Computed values

| Formula | Symmetry | Case | Functional | Remark | Mean atomic volume [Å³/atom] | measured |
|---|---|---|---|---|---|---|
| CrNi6Sn | #123 | -1% uniaxial deformation along [001] | PET-OMat-S (machine-learned potential) | - | 12.0 | - |
| Ga3Ge2 | #166 | - | HSE06 | doubtful: it relaxed to a cell whose proportions differ from the given one's by over 8% | 19.6 | - |
| PbSn2Se3 | P-3m1 | - | vdW-DF2 | - | 32.6 | - |
| AsSb | P21/m | - | r²SCAN+D3(BJ) | - | 29.5 | AsSb (R-3m): volume 25.35 Å³/atom (diffraction) |
| MnSe | P63/mmc | - | MACE-MPA-0 (machine-learned potential) | - | 20.1 | MnSe (P63mc): volume 24.70 Å³/atom (diffraction) |
| ordered In0.6Ga0.4P | #5 | - | PBEsol | - | 23.1 | - |
| Zn2GaBiO6 | R3 | - | MACE-MPA-0 (machine-learned potential) | - | 11.6 | - |
| RuGe | #12 | - | PBEsol | - | 15.0 | - |